Calculated properties

1. CaMgO<sub>4</sub> in #14: DFT (PBEsol) theoretical smallest direct gap 3.520 eV
2. CdCl<sub>2</sub> (cadmium(II) chloride) in #166, 2D sheet, layer count 1: HSE06@PBE theoretical smallest direct gap 5.242 eV [experiment: bulk CdCl2 (R-3m): band gap = 6.4 eV (single crystal, near-normal-incidence reflectance)]
3. α-quartz SiO2 in P3221, (0001) surface, 9.1 Å film: HSE06@PBE theoretical smallest direct gap 5.681 eV [experiment: bulk SiO2 (P42/mnm): optical gap = 8.75 eV (single crystal, 290 K, optical absorption threshold)]
4. AgCuCl<sub>2</sub> in #156, (11-20) surface plane, film 3.9 angstroms in thickness: hybrid DFT (HSE06) theoretical smallest direct gap 2.984 eV